Ge7C (P3m1)
functional: PET-OMAD-S (machine-learned potential)
bulk modulus B_0: 75 GPa

Pt2Ni2GeSi3 (Pm)
functional: PET-OMat-S (machine-learned potential)
bulk modulus B_0: 157 GPa

Cd2SeTe (P4/mmm), at 1.5 GPa
functional: r2SCAN
bulk modulus B_0: 68 GPa

SnSiGe2 (P-4m2)
functional: MACE-MPA-0 (machine-learned potential)
bulk modulus B_0: 57 GPa

SrCdO2 (strontium cadmium oxide) (R-3m), keeping the SrCaO2 lattice
functional: PBE
bulk modulus B_0: 86 GPa

ThPd4Al8 (I4/mmm)
functional: PET-OMat-S (machine-learned potential)
bulk modulus B_0: 121 GPa

ZrGe4SiN8 (C2/m)
functional: PET-OMat-S (machine-learned potential)
bulk modulus B_0: 195 GPa

SnSiO4 (P-42_1m)
functional: MACE-MPA-0 (machine-learned potential)
bulk modulus B_0: 210 GPa

Ge
functional: PBEsol
bulk modulus B_0: 67 GPa
measured: bulk modulus = 77.2 GPa (isothermal)

Pt2GeSi (P2_1/m)
functional: PET-OMat-S (machine-learned potential)
bulk modulus B_0: 153 GPa

Si3As4 (P6_3/m)
functional: PET-OMat-S (machine-learned potential)
bulk modulus B_0: 49 GPa

NbWS3Se (P3m1)
functional: GFN1-xTB (tight binding)
bulk modulus B_0: 54 GPa

CdSe (cadmium selenide) (P3_221), keeping the HgSe lattice
functional: PET-OMAD-S+D3(BJ) (machine-learned potential)
bulk modulus B_0: 34 GPa
measured: unstrained CdSe (wurtzite, P63mc): bulk modulus = 53 GPa

HgMgSnSe2S2 (C2)
functional: PET-OMAD-S (machine-learned potential)
bulk modulus B_0: 26 GPa

SrZnSi2O6 (C2/c)
functional: rigid-ion Morse (force field)
bulk modulus B_0: 110 GPa

HfTi6N7 (hafnium titanium nitride) (I4/mmm)
functional: PET-OMat-S (machine-learned potential)
bulk modulus B_0: 268 GPa

VTa2NbC4 (vanadium tantalum niobium carbide) (Pmm2)
functional: PBEsol
bulk modulus B_0: 327 GPa

Ge2BiSbTe5 (R3m)
functional: optB88-vdW
bulk modulus B_0: 30 GPa

rock-salt InAs (Fm-3m)
functional: PBEsol
bulk modulus B_0: 72 GPa
measured: bulk modulus = 40.6 GPa (rock-salt, high-pressure phase, extrapolated to zero pressure, EDXD)

zinc-blende ScN
functional: PBE
bulk modulus B_0: 141 GPa
measured: ScN (Fm-3m): bulk modulus = 221 GPa (powder, synchrotron XRD in a diamond anvil cell to 53.9 GPa)

intermetallic CsRbAu2 (Fm-3m)
functional: PBEsol
bulk modulus B_0: 18 GPa

intermetallic Mn3Ni3Sn2 (Pm)
functional: MACE-MPA-0 (machine-learned potential)
bulk modulus B_0: 105 GPa

ScCu2AlO4 (scandium copper aluminum oxide) (P-3m1)
functional: r2SCAN
bulk modulus B_0: 164 GPa

TiNbAlC (titanium niobium aluminum carbide) (P-6m2)
functional: PET-OMAD-S (machine-learned potential)
bulk modulus B_0: 146 GPa
measured: TiNbAlC (alloy, P63/mmc): bulk modulus = 183 GPa (synchrotron XRD in diamond anvil cell)

Mo4MnFeB4 (molybdenum manganese iron boride) (P4/m)
functional: SevenNet-0 (machine-learned potential)
bulk modulus B_0: 296 GPa

Cd2Au (I4/mcm)
functional: MACE-MPA-0 (machine-learned potential)
remark: doubtful: the cell is unstable against strain in DFT
bulk modulus B_0: 61 GPa

CoNi2Cu (C2/m)
functional: PET-OMat-S (machine-learned potential)
bulk modulus B_0: 186 GPa

HfV3Si8 (Amm2)
functional: PET-OMAD-S (machine-learned potential)
bulk modulus B_0: 151 GPa

LaY2LuO6 (lanthanum yttrium lutetium oxide) (Pm)
functional: MACE-MPA-0+D3(BJ) (machine-learned potential)
bulk modulus B_0: 136 GPa

greenockite (CdS)
functional: PBEsol
bulk modulus B_0: 62 GPa
measured: bulk modulus = 62 GPa

Al7P6As (R3m)
functional: PET-MAD-S 1.6 (machine-learned potential)
bulk modulus B_0: 78 GPa

InGaBi2 (P3m1)
functional: PBEsol
bulk modulus B_0: 38 GPa